Compound & Symmetry & Case & Theory & Remark & Result & experiment \\
\hline
tetragonal Sr2TiSnO6 (100) & #87 & 5.5 Å thick film & DFT-LDA & - & valence band maximum below the vacuum level 5.83 eV & - \\
orthorhombic NbW3 (010) & #65 & 6.7 Å thick film & DFT (PBEsol) & doubtful & DOS near E_F (about ±0.2 eV) 0.910 states/eV per atom & - \\
monoclinic BiGaTa2Se8 & #3 & nanosheet, thickness 1 layer & PBE+D3(BJ) & - & valence band maximum below the vacuum level 5.60 eV & - \\
trigonal H2CdO2 & #164 & - & PBE+D3(BJ) & - & atomic volume 10.0 Å³/atom & H2CdO2 (Cm): volume = 9.85 Å³/atom (diffraction) \\
germanium selenide (GeSe) & - & Tl substituting for Ge (Tl(Ge)) in a sheet, doped with 12.5% thallium & DFT (PBEsol) & - & geometric thickness (center to center of the outermost atoms) 3.343 Å; average nearest-neighbor distance at the 3-coordinate dopant site 3.053 Å; change in the in-plane area per atom -0.016 % & - \\
hexagonal boron phosphide (BP) & #194 & nanosheet, thickness 1 layer & DFT-LDA & - & electron affinity χ 4.46 eV & - \\
BiSbTe3 & R3m & sheet, 1 layer & PBE+D3(BJ) & - & cleaving energy 0.46 J/m2 & - \\
AlBAs2 & R3m & (11-20) surface, 16.7 Å film & DFT (r2SCAN) & - & electron affinity χ 4.36 eV & - \\